Calculated properties

WAs (Pnma, orthorhombic), +2% isotropic strain within the (001) plane by DFT-r2SCAN -> calculated band gap 0.00 eV
TlSe-type InTe by DFT-HSE06 -> average volume per atom 33.0 Å³ per atom; vs expt.: InTe (Fm-3m): volume 29.22 Å³/atom (diffraction)
W2S3 (P21/m, monoclinic), +0.5% isotropic strain within the (001) plane by DFT-r2SCAN -> distance from tungsten to the furthest atom in its first coordination sphere 2.823 Å, strain component in the direction normal to (001) -0.328 %
Ru2CoSn (F-43m, cubic) by PET-OMat-S (machine-learned potential) (remark: without LO-TO splitting) -> highest-frequency Γ mode without LO–TO splitting 197 cm-1
Au2BiSe (R-3m, rhombohedral) by DFT-PBEsol -> bulk modulus K 96 GPa
Mg6CuGa2 (P-62m, hexagonal) by DFT-PBEsol -> density of electronic states g(E) within roughly 0.2 eV on either side of the Fermi level 0.378 states/eV per atom, GH 27.39 GPa, E_Hill 69.78 GPa, elastic stiffness coefficient c11 99.86 GPa, elastic stiffness coefficient c12 29.80 GPa, elastic stiffness coefficient c13 36.67 GPa
elpasolite Cs2NaYBr6 (Fm-3m), +1.6% biaxial strain in the (001) plane, other dimensions held by DFT-PBEsol (remark: without LO-TO splitting) -> highest-frequency Γ mode without LO–TO splitting 201 cm-1
Hf2GeSiO8 (P-4m2, tetragonal), +0.5% isotropic strain within the (001) plane by DFT-PBEsol (remark: without LO-TO splitting) -> highest-frequency Γ mode without LO–TO splitting 832 cm-1
Ga2S3 (Cm, monoclinic), +1.6% uniaxial deformation along [001], cell otherwise fixed by GLLB-SC (remark: doubtful) -> directional harmonic mean hole mass ⟨1/mh*⟩⁻¹ 1.198 m_0
Hf4CoGa3 (Pmm2) by DFT-r2SCAN -> average volume per atom 17.7 Å³ per atom
layered LiNiO2, pressure: 8 GPa by DFT-r2SCAN -> magnetization M 0.25 μB per atom
Ba2SrY3Ag3Ga3 (Imm2, orthorhombic) by DFT-HSE06 -> calculated band gap 0.00 eV
NiPtAg12 (P-1, triclinic) by DFT-HSE06 -> density of electronic states g(E) within roughly 0.4 eV on either side of the Fermi level 0.283 states/eV per atom
Ca3Mg (Cmcm, orthorhombic), +0.75% uniaxial strain parallel to [001] by DFT-r2SCAN -> calculated band gap 0.00 eV
Mn2Al2Si (P-3m1) by MACE-MPA-0 (machine-learned potential) -> heat of formation -0.24 eV atom⁻¹
RbKSe5 (Cm, monoclinic) by DFT-HSE06 -> electron effective mass m* 0.39 m_0